Crystal	Space group	Method	Remark	Computed energy band gap [eV]	measured
Sr$_2$CeNpAs$_4$	No. 10	HSE06	HSE06's gap comes out well under the semilocal one, so its electrons may have settled in another state	0.0	-
C17H13ClO2	P21	r2SCAN+rVV10	-	3.4	-
BaY$_4$Te$_6$	No. 63	HSE06	-	0.0	-
Rb$_3$LiCe$_2$Se$_6$	No. 12	HSE06	-	2.0	-
La$_2$Cu$_4$AlSi$_3$	No. 115	r2SCAN	-	0.0	-
C$_{20}$H$_{14}$O$_2$S$_2$	No. 15	HSE06	-	3.0	-
KTl$_2$InBr$_6$	No. 148	r2SCAN+rVV10	-	3.1	-
CaHfZnSb$_3$	No. 11	r2SCAN+rVV10	-	0.0	-
Li$_3$Pb$_2$NpSe$_6$	No. 12	HSE06	-	0.0	-
C$_6$H$_{16}$Br$_2$GeP$_2$	No. 15	HSE06	-	4.3	-
SrCr$_2$F$_6$	No. 12	HSE06	-	3.9	-
Sb$_4$O$_5$Br$_2$	No. 14	HSE06	-	3.2	band gap 3.4 eV (powder, UV-vis absorption edge)
BaCuF$_4$	No. 140	HSE06	-	5.4	-
CdSe (cadmium selenide)	No. 176	HSE06	-	1.8	CdSe (phase not stated): band gap 1.8 eV (300 K, direct; wurtzite or zinc blende not distinguished)
NiScIO$_6$	No. 163	HSE06	-	3.8	-
CsZnBP$_2$O$_8$	No. 2	HSE06	-	7.0	-
BaTeF$_6$	No. 12	HSE06	-	5.7	-
PrNdZn$_2$Sb$_2$O$_2$	No. 99	r2SCAN	4f levels left out	0.4	-
Tm$_4$N$_2$S$_3$	No. 12	HSE06	4f levels left out	2.4	-
Ca$_3$Cu$_4$Al$_4$	No. 217	r2SCAN	-	0.0	-
HgInSeBr	P3m1	HSE06	-	1.8	-
Rb$_3$La$_3$PuO$_8$	No. 166	r2SCAN	-	1.3	-
C20H32Cl2CuN4O12	P-1	HSE06	-	2.7	-
La$_3$Zn$_2$Si$_4$	No. 12	r2SCAN	-	0.0	-
K2ZrTeS2	Cmcm	r2SCAN+rVV10	-	1.3	-
orthorhombic Na₃Sr₂EuSb₂As	Amm2	HSE06	-	1.5	-
BiHfSbO$_6$	No. 163	HSE06	-	3.5	-
VMnB$_2$	No. 38	r2SCAN	-	0.0	-
Sc$_5$Mn$_2$C$_7$	No. 65	r2SCAN	-	0.0	-
NaGeO(PO$_4$)	No. 15	HSE06	-	5.7	-
Zr$_4$FeAl	No. 124	r2SCAN	-	0.0	-
SiO$_2$ (silica)	No. 58	HSE06	-	7.5	SiO2 (hexagonal, P3121): band gap 8.9 eV (direct)